First-principles data

monoclinic Al4Se3S (Cm), keeping the Ga4Se3S lattice | PBEsol+D3 | computed energy gap: 0.96 eV
tetragonal InPS4 (I-4) | HSE03 | computed energy gap: 3.22 eV; vs experiment: band gap = 3.44 eV
tetragonal perovskite PbTiO3, under biaxial strain of +3% in the (110) plane | GW (G₀W₀@LDA) | computed energy gap: 3.20 eV
famatinite Ga3AlAs4 | HSE06@PBE | computed energy gap: 1.49 eV; vs experiment: Ga0.75Al0.25As (alloy, F-43m): band gap = 1.81 eV (film, 300 K, direct, reflectivity)
orthorhombic In3PAsSb (Imm2) | PBEsol0 | computed energy gap: 1.00 eV
WPI, two-dimensional (2D) nanosheet, biaxial strain ε_∥ = +1.5% | DFT (PBE) | computed energy gap: 0.00 eV
CuPt-ordered GaAlAs2 (R3m), -1.5% uniaxial strain along [0001] | HSE06@PBE | computed energy gap: 1.44 eV
GaN, under biaxial strain of +0.75% in the (0001) plane | DFT (PBEsol) | computed energy gap: 1.60 eV; vs experiment: unstrained GaN (wurtzite, P63mc): band gap = 3.4 eV (at Γ)